{"compound": "Hf4TiCN4", "space_group": "R3m", "system": "+1.5% uniaxial strain along [11-20]", "method": "GGA-PBE", "cell parameter a [Å]": 3.196, "c-axis lattice parameter [Å]": 38.75, "mass density [g/cm³]": 11.95, "⟨d_NN⟩ [Å]": 2.231, "min. C–1NN distance [Å]": 2.184, "longest C bond length in the first coordination shell [Å]": 2.255}
{"compound": "CaB2SnO6", "space_group": "R-3", "experiment": "a = 4.85 Å (nordenskioldine), density 4.2 g/cm³ (nordenskioldine, dolomite type, measured specific gravity)", "method": "GGA-PBE", "cell parameter a [Å]": 4.919, "c-axis lattice parameter [Å]": 16.35, "mass density [g/cm³]": 4.019, "⟨d_NN⟩ [Å]": 1.559}
{"compound": "Li2TaSbO6", "space_group": "R3", "system": "-1% biaxial strain in the (0001) plane", "method": "DFT-LDA", "cell parameter a [Å]": 5.032, "c-axis lattice parameter [Å]": 13.71, "mass density [g/cm³]": 6.838, "⟨d_NN⟩ [Å]": 1.936, "min. Sb–1NN distance [Å]": 1.952, "longest Sb bond length in the first coordination shell [Å]": 1.997}
{"compound": "Al4AsP3", "space_group": "P-43m", "method": "GGA-PBEsol", "cell parameter a [Å]": 5.527, "mass density [g/cm³]": 2.712, "⟨d_NN⟩ [Å]": 2.387, "min. As–1NN distance [Å]": 2.434, "longest As bond length in the first coordination shell [Å]": 2.434}
{"compound": "TaVMoO8", "space_group": "Cm", "system": "+2% uniaxial strain along [001]", "method": "r2SCAN meta-GGA", "cell parameter a [Å]": 19.76, "unit-cell parameter b [Å]": 3.727, "c-axis lattice parameter [Å]": 4.036, "mass density [g/cm³]": 5.093, "⟨d_NN⟩ [Å]": 1.776, "min. V–1NN distance [Å]": 1.584}
{"compound": "Zn3In2Si3N8", "space_group": "Pm", "system": "-1.5% uniaxial strain along [100]", "method": "GGA-PBEsol", "cell parameter a [Å]": 5.567, "unit-cell parameter b [Å]": 3.142, "c-axis lattice parameter [Å]": 10.50, "mass density [g/cm³]": 5.628, "⟨d_NN⟩ [Å]": 1.841, "min. N–1NN distance [Å]": 1.694}
{"compound": "LiSr2InSb2", "space_group": "Pmn21", "method": "GGA-PBE", "cell parameter a [Å]": 4.689, "unit-cell parameter b [Å]": 7.847, "c-axis lattice parameter [Å]": 10.11, "mass density [g/cm³]": 4.824, "⟨d_NN⟩ [Å]": 3.073, "min. Li–1NN distance [Å]": 2.836}
{"compound": "Ru4GeSi3", "space_group": "R3", "method": "GGA-PBEsol", "cell parameter a [Å]": 6.656, "c-axis lattice parameter [Å]": 8.252, "mass density [g/cm³]": 8.829, "⟨d_NN⟩ [Å]": 2.395}
{"compound": "TmNi4Al8", "space_group": "I4/mmm", "method": "GGA-PBE", "cell parameter a [Å]": 8.564, "c-axis lattice parameter [Å]": 5.081}
{"compound": "MgZn4O5", "space_group": "I-4", "system": "-1% biaxial strain in the (001) plane", "method": "GGA-PBEsol", "cell parameter a [Å]": 7.136, "c-axis lattice parameter [Å]": 4.628, "mass density [g/cm³]": 5.156, "⟨d_NN⟩ [Å]": 1.967, "min. Zn–1NN distance [Å]": 1.970, "longest Zn bond length in the first coordination shell [Å]": 1.975}
{"compound": "Li4Eu7Hg4Ge10", "space_group": "Cmmm", "method": "PBE+U", "cell parameter a [Å]": 7.334, "unit-cell parameter b [Å]": 34.82, "c-axis lattice parameter [Å]": 4.637}
{"compound": "Sr3Mg3FeBi4", "space_group": "P63mc", "method": "GGA-PBE", "cell parameter a [Å]": 9.995, "c-axis lattice parameter [Å]": 8.034}
{"compound": "KLaTi2O6", "space_group": "Amm2", "system": "+2% uniaxial strain along [100]", "method": "GGA-PBEsol", "cell parameter a [Å]": 7.960, "unit-cell parameter b [Å]": 5.466, "c-axis lattice parameter [Å]": 5.466, "mass density [g/cm³]": 5.163, "⟨d_NN⟩ [Å]": 2.098, "min. K–1NN distance [Å]": 2.730}
{"compound": "Ta3NbRu4", "space_group": "I4/mmm", "system": "at 4 GPa", "method": "GGA-PBE", "cell parameter a [Å]": 4.311, "c-axis lattice parameter [Å]": 13.59, "mass density [g/cm³]": 13.67, "⟨d_NN⟩ [Å]": 2.714, "min. Ru–1NN distance [Å]": 2.683, "longest Ru bond length in the first coordination shell [Å]": 3.203}
{"compound": "rhombohedral BiAlO3", "space_group": "R3c", "system": "at 2.5 GPa", "experiment": "BiAlO3 (R3c) at ambient pressure: a = 5.375, c = 13.391 Å (powder); BiAlO3 (perovskite, R3c) at ambient pressure: density 8.201 g/cm³ (from unit-cell volume)", "method": "GGA-PBE", "cell parameter a [Å]": 5.394, "c-axis lattice parameter [Å]": 13.34, "mass density [g/cm³]": 8.418, "⟨d_NN⟩ [Å]": 1.983, "average of the 6 shortest interatomic distances from the Al site [Å]": 1.934}
{"compound": "Pd3AuInSn", "space_group": "P3m1", "method": "GGA-PBE", "cell parameter a [Å]": 4.619, "c-axis lattice parameter [Å]": 5.719, "mass density [g/cm³]": 11.78, "⟨d_NN⟩ [Å]": 2.751}
{"compound": "K3Na3Cu6As4", "space_group": "Cm", "system": "-1.5% biaxial strain in the (001) plane", "method": "GGA-PBEsol", "cell parameter a [Å]": 13.59, "unit-cell parameter b [Å]": 5.371, "c-axis lattice parameter [Å]": 9.571, "mass density [g/cm³]": 4.216, "⟨d_NN⟩ [Å]": 2.672, "min. Na–1NN distance [Å]": 3.109}
{"compound": "MgMnTi2O6", "space_group": "R3", "method": "PBE+U", "cell parameter a [Å]": 5.147, "c-axis lattice parameter [Å]": 14.21}
{"compound": "ZrMo3S8", "space_group": "Pmm2", "system": "-2.4% biaxial strain in the (010) plane", "method": "PBE+D3(BJ)", "cell parameter a [Å]": 3.150, "unit-cell parameter b [Å]": 12.05, "c-axis lattice parameter [Å]": 5.499, "mass density [g/cm³]": 5.055, "⟨d_NN⟩ [Å]": 2.409, "min. Zr–1NN distance [Å]": 2.477}
{"compound": "NiCoPt2", "space_group": "Cmmm", "system": "-1% biaxial strain in the (010) plane", "method": "GGA-PBEsol", "cell parameter a [Å]": 5.291, "unit-cell parameter b [Å]": 7.309, "c-axis lattice parameter [Å]": 2.644, "mass density [g/cm³]": 16.49, "⟨d_NN⟩ [Å]": 2.615, "min. Ni–1NN distance [Å]": 2.615}
{"compound": "Lu8MnZn3", "space_group": "P63mc", "method": "GGA-PBE", "cell parameter a [Å]": 9.803, "c-axis lattice parameter [Å]": 6.795}
{"compound": "Ca2P", "space_group": "R-3m", "method": "r²SCAN+D3(BJ)", "cell parameter a [Å]": 4.197, "c-axis lattice parameter [Å]": 20.21, "mass density [g/cm³]": 1.796, "⟨d_NN⟩ [Å]": 2.824, "min. P–1NN distance [Å]": 2.824, "longest P bond length in the first coordination shell [Å]": 2.824}
{"compound": "Fe3C2", "space_group": "I4/mmm", "system": "+0.5% biaxial strain in the (001) plane", "method": "GGA-PBE", "cell parameter a [Å]": 2.828, "c-axis lattice parameter [Å]": 11.58, "mass density [g/cm³]": 6.870, "⟨d_NN⟩ [Å]": 1.887, "min. Fe–1NN distance [Å]": 1.864, "longest Fe bond length in the first coordination shell [Å]": 2.005}
{"compound": "CoCu2", "space_group": "I4/mmm", "system": "-1% biaxial strain in the (110) plane", "method": "GGA-PBEsol", "cell parameter a [Å]": 2.465, "c-axis lattice parameter [Å]": 10.92, "mass density [g/cm³]": 9.319, "⟨d_NN⟩ [Å]": 2.465, "min. Co–1NN distance [Å]": 2.465, "longest Co bond length in the first coordination shell [Å]": 2.525}
{"compound": "Li2FeNiO4", "space_group": "I-4m2", "method": "GGA-PBEsol", "cell parameter a [Å]": 4.006, "c-axis lattice parameter [Å]": 8.122, "mass density [g/cm³]": 4.903, "⟨d_NN⟩ [Å]": 1.915, "min. Li–1NN distance [Å]": 2.007, "longest Li bond length in the first coordination shell [Å]": 2.197}
{"compound": "perovskite GdScO3", "system": "+1.5% uniaxial strain along [100]", "experiment": "GdScO3 (Pnma): a = 5.742, b = 7.926, c = 5.482 Å (diffraction, on the paper's own axes); unstrained GdScO3 (perovskite, Pnma): density 6.638 g/cm³ (from unit-cell volume)", "method": "GGA-PBE", "cell parameter a [Å]": 5.870, "unit-cell parameter b [Å]": 7.980, "c-axis lattice parameter [Å]": 5.495, "mass density [g/cm³]": 6.456, "⟨d_NN⟩ [Å]": 2.144, "min. Sc–1NN distance [Å]": 2.107}
{"compound": "In2Ga3AlP6", "space_group": "Cm", "system": "+1.5% uniaxial strain along [010]", "method": "GGA-PBEsol", "cell parameter a [Å]": 14.63, "unit-cell parameter b [Å]": 3.993, "c-axis lattice parameter [Å]": 9.389, "mass density [g/cm³]": 4.103, "⟨d_NN⟩ [Å]": 2.389, "min. In–1NN distance [Å]": 2.515}
{"compound": "Li6NbAsO8", "space_group": "P2", "method": "GGA-PBEsol", "cell parameter a [Å]": 5.005, "unit-cell parameter b [Å]": 5.937, "c-axis lattice parameter [Å]": 5.079, "mass density [g/cm³]": 3.932, "⟨d_NN⟩ [Å]": 1.931, "interaxial angle β in the conventional cell [°]": 109.2}
{"compound": "LiAu", "space_group": "P2/m", "method": "GGA-PBE", "cell parameter a [Å]": 4.788, "unit-cell parameter b [Å]": 2.809, "c-axis lattice parameter [Å]": 7.289, "mass density [g/cm³]": 10.42, "⟨d_NN⟩ [Å]": 2.687, "interaxial angle β in the conventional cell [°]": 96.00}
{"compound": "SiGe", "space_group": "R-3m", "method": "GGA-PBE", "cell parameter a [Å]": 3.961, "c-axis lattice parameter [Å]": 19.38, "mass density [g/cm³]": 3.811, "⟨d_NN⟩ [Å]": 2.392}
{"compound": "Mn5Si3-type Y5Si3", "system": "-1.5% uniaxial strain along [0001]", "experiment": "unstrained Y5Si3 (Mn5Si3 type, P63/mcm): a = 8.403, c = 6.303 Å; unstrained Y5Si3 (P63/mcm): density 4.56 g/cm³ (X-ray)", "method": "r2SCAN meta-GGA", "cell parameter a [Å]": 8.473, "c-axis lattice parameter [Å]": 6.302, "mass density [g/cm³]": 4.481, "⟨d_NN⟩ [Å]": 2.945, "min. Y–1NN distance [Å]": 2.910, "longest Y bond length in the first coordination shell [Å]": 3.768}
{"compound": "LuGa2AlO6", "space_group": "R3", "system": "R3 order with 100% unlike pairs", "method": "GGA-PBE", "cell parameter a [Å]": 5.145, "c-axis lattice parameter [Å]": 13.90, "mass density [g/cm³]": 6.839, "⟨d_NN⟩ [Å]": 1.961}